DFT results

According to SevenNet-0 (machine-learned potential), AgSc₂GeN₄ (space group P6̄m2) (+2.25% shear strain between [0001] and [11-20]) has an energy relative to the unstrained cell of 1.104 meV/atom and a shear stress of 1.187 GPa. At the PBEsol level, HgGeO₃ (space group R32) (-1% biaxial strain in the (0001) plane) shows a strain normal to the (0001) plane of 0.855 %. At the LDA level, D022 VNi3 (space group I4/mmm) (at 6 GPa) shows a volume of 10.2 Å³/atom. In the lab, VNi3 (I4/mmm) at ambient pressure shows a volume of 11.31 Å³/atom (diffraction). According to PBEsol, Hf3ZrN4 (space group C2/m) has a volume of 11.4 Å³/atom. According to PBE, Cd₂BaP₂ (space group P3̄m1) has a bulk modulus of 51 GPa. At the PET-OMat-S (machine-learned potential) level, cubic BZO (space group Pm3̄m) (at 8 GPa, started as Amm2) shows an enthalpy relative to the Pm-3m structure of -0.67 meV/atom. At the PBEsol level, GaScMgO₄ (space group R3m) (+3% biaxial strain in the (0001) plane, other dimensions held) shows a mean electron mass of 0.39 m_e. At the PBE level, a freestanding sheet of SnSSe (-0.75% uniaxial strain in its plane, at right angles to a shortest lattice vector) shows a mean distance to the nearest neighbour of 2.643 Å, a height between the outermost atoms of 3.078 Å, a shortest distance from S to its first shell of neighbours of 2.612 Å, a longest distance from S to its first shell of neighbours of 2.625 Å and a transverse strain in the plane of 0.193 %. At the PBE level, V₃ZrTm₂Ge₆ (space group Immm) shows an energy of formation of -0.57 eV/atom. At the PBEsol level, Al₂SiO₅ (space group C2/c) shows a volume of 8.5 Å³/atom. When Al2SiO5 (P-1) is measured, the volume is 9.13 Å³/atom (diffraction). According to PBE, HgLiNa (space group P6̄m2) has a density of states within about 0.2 eV of the Fermi level of 0.509 states/eV per atom, a mean Fermi velocity of 6.983 10⁵ m/s, a shear modulus (Hill average) of 7.90 GPa, a Young's modulus (Hill average) of 20.79 GPa, an elastic constant C11 of 35.33 GPa and an elastic constant C12 of 14.55 GPa. At the rSCAN level, AgIrMoTi (space group Pmm2) (remark: doubtful: it includes the strain energy of another functional's geometry) shows an energy of formation of -0.04 eV/atom. According to PBE, Co₆MoTa (space group P6̄m2) has a density of states within about 0.2 eV of the Fermi level of 0.959 states/eV per atom. At the PET-OMAD-S (machine-learned potential) level, B2 RhY (-2.25% uniaxial strain along [001]) shows a volume of 19.2 Å³/atom. When unstrained RhY (Pm-3m) is measured, the volume is 19.77 Å³/atom (diffraction). According to LDA, MnO₂ (manganese dioxide) (space group P4₂nm) has a largest spin moment on one atom of 2.639 μB. As measured, MnO2 (rutile, P42/mnm) has an ordered moment of 2.34 μB (for Mn, neutron scattering). According to SevenNet-l3i5+D3(BJ) (machine-learned potential), MoHfO₅ (space group Pmn2₁) (-1.2% uniaxial strain along [010]) has a volume of 14.4 Å³/atom. According to PBEsol, NbP (niobium phosphide) (space group P6₃/mmc) (started as NiAs type) (remark: doubtful) has a mean Fermi velocity of 3.124 10⁵ m/s. At the B3LYP level, Ca2ZrSnO6 (space group Fm-3m) shows a theoretical smallest direct gap of 5.800 eV. At the PBEsol level, InFe₂Tm (space group Fm3̄m) shows an elastic Debye temperature of 250.0 K. According to LDA, a sheet of NbWS4 (+4% biaxial strain in its plane) has a density of states within about 0.2 eV of the Fermi level of 0.390 states/eV per atom. At the PBE level, Zn₃HgMgSe₅ (space group R3m) shows a mean electron mass of 0.06 m_e. According to GW (G0W0 from PBE), ordered Ge₀.₇₅Si₀.₂₅O₂ (space group P2/m) (+2.4% biaxial strain in the (010) plane) has a theoretical band gap of 4.00 eV. At the PW91 level, AlInScN₃ (space group I4mm) (+2% uniaxial strain along [110], other dimensions held) shows a theoretical band gap of 0.90 eV. According to rigid-ion Morse (force field), MgZnO2 (space group R3m) (+2.4% biaxial strain in the (0001) plane) has an energy relative to the unstrained cell of 9.654 meV/atom and a mean in-plane stress, positive in tension of 5.309 GPa. At the LDA level, NiTiGe₂Si₂ (space group C2) shows a theoretical band gap of 0.00 eV. At the PBE level, PbCdS2 (space group R3m) shows a volume of 30.6 Å³/atom. At the PBE level, Cu₂Ni₂N (space group P4/mmm) (+1.6% uniaxial strain along [110], other dimensions held) (remark: doubtful) shows a density of states within about 0.2 eV of the Fermi level of 0.635 states/eV per atom and a spin polarisation near the Fermi level of -40.77 %. According to PBEsol, ordered Sn₀.₅Ge₀.₅O₂ (space group Pmn2₁) (+4.5% uniaxial strain along [100]) has a hole mass (harmonic mean over directions) of 1.426 m_e and a uniaxial stress, positive in tension of 12.33 GPa. At the r2SCAN level, Ti₅NbC₂N₂ (space group C2) (+1% biaxial strain in the (001) plane) shows a density of states within about 0.2 eV of the Fermi level of 0.590 states/eV per atom, an energy relative to the unstrained cell of 3.313 meV/atom and a mean in-plane stress, positive in tension of 4.600 GPa. According to vdW-DF-cx, SnGe₃O₇ (space group C2) has a mean electron mass of 1.16 m_e. At the HSEsol level, Pt₂NBr (space group P4̄m2) shows a theoretical band gap of 0.00 eV. According to r2SCAN, monoclinic sodium hydroxide (+2.25% biaxial strain in the (010) plane) has a mean electron mass of 0.49 m_e.